{"compound": "PtNb2S4Se2", "space_group": "#12", "method": "r2SCAN+D3(BJ)", "atomic volume [A^3/atom]": 20}
{"compound": "Ca2H3Br", "space_group": "#164", "method": "r2SCAN", "atomic volume [A^3/atom]": 15}
{"compound": "M'-LuTaO4", "space_group": "#13", "system": "(100) plane strained biaxially by -2.4%", "method": "PBEsol", "atomic volume [A^3/atom]": 11, "expt.": "unstrained LuTaO4 (P2/c): volume = 11.92 Å³/atom (diffraction)"}
{"compound": "ZrPt3S3Se5", "space_group": "#6", "method": "PET-OMAD-S+D3(BJ) (machine-learned potential)", "remark": "doubtful: it relaxed to a cell whose proportions differ from the given one's by over 8%", "atomic volume [A^3/atom]": 19}